With DFT-PBEsol, we obtain for Au2GeSe3 [Cm] a volume of 24.0 Å³/atom.
Calculations on Mg2TiO4 [Imma] (-1.6% biaxial strain in the (010) plane) with DFT-PBEsol yield a volume of 10.5 Å³/atom.
With PET-MAD-S 1.6 (machine-learned potential), we obtain for PtPd3P [C2/m] a volume of 15.2 Å³/atom.
With rVV10, we obtain for Li2ReI6 [P-31m] (remark: not the ground state) a volume of 32.8 Å³/atom.
Calculations on CoCrMn14 [P4/mmm] (at 12 GPa) with MACE-MPA-0 (machine-learned potential) yield a volume of 10.5 Å³/atom.
Calculations on ordered PbSe0.5S0.5 [P-4m2] with HSEsol yield a volume of 36.8 Å³/atom.
In the lab, Ta4SrO11 (P6322) at ambient pressure shows a volume of 13.05 Å³/atom (295 K, diffraction). With DFT-PBEsol, we obtain for Ta4SrO11 [P6322] (at 12 GPa) a volume of 12.2 Å³/atom.
With DFT-r2SCAN, we obtain for AlCuZr [Imma] (+1.5% uniaxial strain along [010]) a volume of 16.3 Å³/atom.
With DFT-HSE06, we obtain for NiRhCo4 [P-6m2] a volume of 12.5 Å³/atom.
With DFT (LDA), we obtain for In2TeSe [P63mc] a volume of 30.7 Å³/atom.
With DFT-r2SCAN, we obtain for PbHgTe2 [C2/m] (-2.4% biaxial strain in the (010) plane) a volume of 31.4 Å³/atom.
With DFT-HSE06, we obtain for Na2AuGaF6 [C2/m] (+1% biaxial strain in the (100) plane) a volume of 15.1 Å³/atom.
With DFT-PBEsol, we obtain for AlAu [P21/m] (+0.5% uniaxial strain along [001]) a volume of 16.9 Å³/atom.
Calculations on Al2In3Sb3As2 [Cm] (at 1 GPa) with DFT-r2SCAN yield a volume of 29.3 Å³/atom.
With MACE-MPA-0 (machine-learned potential), we obtain for AgAlZrTe4 [I-4] a volume of 37.3 Å³/atom.
With r2SCAN+SOC, we obtain for HfNi6Ge6 [P6/mmm] (-0.75% biaxial strain in the (0001) plane) a volume of 13.1 Å³/atom.